First-principles data

FeB2O4 in C2/c, neutral O vacancy (3-fold site), 28-atom cell by LC-ωPBE (remark: not the ground state) -> computed largest spacing between adjacent energy levels near the Fermi level 9.124 eV, computed energy of the lowest unoccupied state relative to the highest occupied state 9.124 eV, net spin magnetic moment per cell 16 μ_B, maximum local spin moment 3.605 μ_B
3R-silver indium oxide, Te replacing Ag (Te_Ag), dopant: Te, 14.3% by LDA -> computed largest spacing between adjacent energy levels near the Fermi level 0.404 eV, computed energy of the lowest unoccupied state relative to the highest occupied state 0.000 eV [expt.: undoped AgInO2 (3-layer polytype, R-3m): band gap 2.05 eV (powder, diffuse reflectance)]
Zr2HfPb3O9 in P3m1, no. 156, Bi replacing Pb (Bi_Pb) (site 3 of 3), 1/9 substitution by optB88-vdW -> computed largest spacing between adjacent energy levels near the Fermi level 3.050 eV, computed energy of the lowest unoccupied state relative to the highest occupied state 0.000 eV
MnAc2O2Se2 in P-1, no. 2, neutral Se interstitial (Se_i), calculated in a cell of 28 atoms by HSE06 -> computed largest spacing between adjacent energy levels near the Fermi level 2.743 eV, computed energy of the lowest unoccupied state relative to the highest occupied state 2.743 eV, net spin magnetic moment per cell 0.000 μ_B, maximum local spin moment 4.242 μ_B